First-principles data

Calculations on Mg2Ge2N3Cl3 (R3) (+3.6% biaxial strain in the (10-10) plane, other dimensions held) with GGA-PBEsol yield an avg. NN distance rNN of 2.128 Å, a shortest Mg nearest-neighbour distance of 2.150 Å and a longest Mg bond length in the first coordination shell of 2.662 Å.

With MACE-MPA-0 (machine-learned potential), we obtain for TlGaPAs (Ima2) a cell volume per atom of 25.6 Å3/atom.

Calculations on the Ta-Ni compound Ta3Ni4 (R-3) with EAM (force field) yield a Voigt–Reuss–Hill shear modulus of 71.43 GPa, a Young's modulus (Voigt–Reuss–Hill average) of 191.2 GPa, an elastic stiffness c11 of 289.9 GPa, an elastic stiffness c12 of 156.0 GPa, an elastic stiffness c13 of 140.4 GPa and an elastic stiffness c33 of 322.8 GPa.

Calculations on ZrGeO4 (P4/mmm) with rigid-ion Morse (force field) yield a cell volume per atom of 10.1 Å3/atom. Experimentally, ZrGeO4 (I41/a) has a volume of 10.41 Å³/atom (diffraction).

With GGA-PBEsol, we obtain for the Au-Ga compound AuGa3 (Amm2) (under biaxial strain of +3% in the (001) plane) a unit cell dimension a of 6.163 Å, a lattice parameter b of 2.951 Å, a unit-cell edge length c of 7.944 Å, a ρ_calc of 9.337 g cm⁻³, an avg. NN distance rNN of 2.667 Å and a shortest Ga nearest-neighbour distance of 2.661 Å.

Calculations on wurtzite AlAs (P63mc) with LDA yield a static relative permittivity of 11.4. When AlAs (zincblende, F-43m) is measured, the static permittivity is 10.

With GGA-PBEsol, we obtain for MnFe3 (P4/mmm) a magnetization M of 1.80 μB/atom.

With WC, we obtain for Na2CO3 (P63/mmc) (+3% biaxial strain in the (0001) plane) (remark: doubtful) a reciprocal of the direction-averaged inverse hole effective mass of 2.304 m_e.

Calculations on NaAs (P4/mmm) (on the lattice of NaSb) with rSCAN yield a calculated band gap Eg of 0.00 eV.

With PBE+D3, we obtain for SnSSe (Cm) (remark: doubtful: the k-points may have missed a band edge, or a crossing of bands) a calculated band gap Eg of 0.70 eV. Experiment gives SnSSe (alloy, P-3m1) a band gap of 1.59 eV (nanostructure, diffuse reflectance).

Calculations on VAsH (P3m1) (on the lattice of VAsF) with PW91 yield a calculated band gap Eg of 0.00 eV.

With GGA-PBE, we obtain for magnesium cobalt oxide (MgCo7O8) (P3m1) (+0.75% [0001] uniaxial strain) (remark: not the ground state) a calculated band gap Eg of 0.00 eV.

Calculations on ordered Ga0.75Al0.25N (P3m1) ((0001) plane strained biaxially by +3%, remaining dimensions unchanged) with PET-MAD-S 1.6 (machine-learned potential) yield a total energy per atom referenced to zero strain of 28.51 meV per atom and a mean biaxial stress (tension positive) of 12.87 GPa.

With HSE, we obtain for bismuth antimonide (Bi5Sb3) (R3m) (3 GPa) a calculated band gap Eg of 0.00 eV.

With GGA-PBEsol, we obtain for Mg2CoRhNi4C2 (I4/mmm) an electronic DOS g(EF) of 0.772 states/eV per atom.

Calculations on the Ir-Cu compound IrCu (C2/m) with optB88-vdW (remark: doubtful: it includes the strain energy of another functional's geometry) yield an E_f of 0.44 eV/atom.

Calculations on the Pt-Rh-Ni-Al compound PtRh2Ni3Al6 (Pmm2) (under biaxial strain of +3% in the (100) plane) with GGA-PBEsol yield a unit cell dimension a of 2.805 Å, a lattice parameter b of 6.015 Å, a unit-cell edge length c of 9.313 Å, a ρ_calc of 7.810 g cm⁻³, an avg. NN distance rNN of 2.554 Å and a shortest Rh nearest-neighbour distance of 2.569 Å.

With GGA-PBE, we obtain for wurtzite boron phosphide (uniaxial strain ∥ [11-20]: +3%, transverse dimensions constant) a lowest zone-centre optic mode frequency (negative when imaginary) of 212.7 cm^-1.

Calculations on Mg4NPCl2 (I-4m2) with PET-OMAD-S (machine-learned potential) yield a lowest zone-centre optic mode frequency (negative when imaginary) of -158.3 cm^-1.

Calculations on ZnGeAs2 (R3m) with GGA-PBE yield a cell volume per atom of 23.7 Å3/atom. Experimentally, ZnGeAs2 (I-42d) has a volume of 22.40 Å³/atom (diffraction).

Calculations on magnesium zinc oxide (Mg4Zn3O7) (R-3m) (R-3m site ordering, fraction of unlike pairs = 29%) with GGA-PBEsol yield an E_f of -2.21 eV/atom.

Calculations on LuAP (C2/m) (4 GPa) with GGA-PBE yield a longest O bond length in the first coordination shell of 2.381 Å and a volume change of -2.800 %.

With r²SCAN, we obtain for lanthanum lutetium oxide (C2/m) a shortest La nearest-neighbour distance of 2.353 Å and a longest La bond length in the first coordination shell of 2.643 Å.

With vdW-DF-cx, we obtain for Ba2OI2 (Ibam) a calculated band gap Eg of 3.35 eV.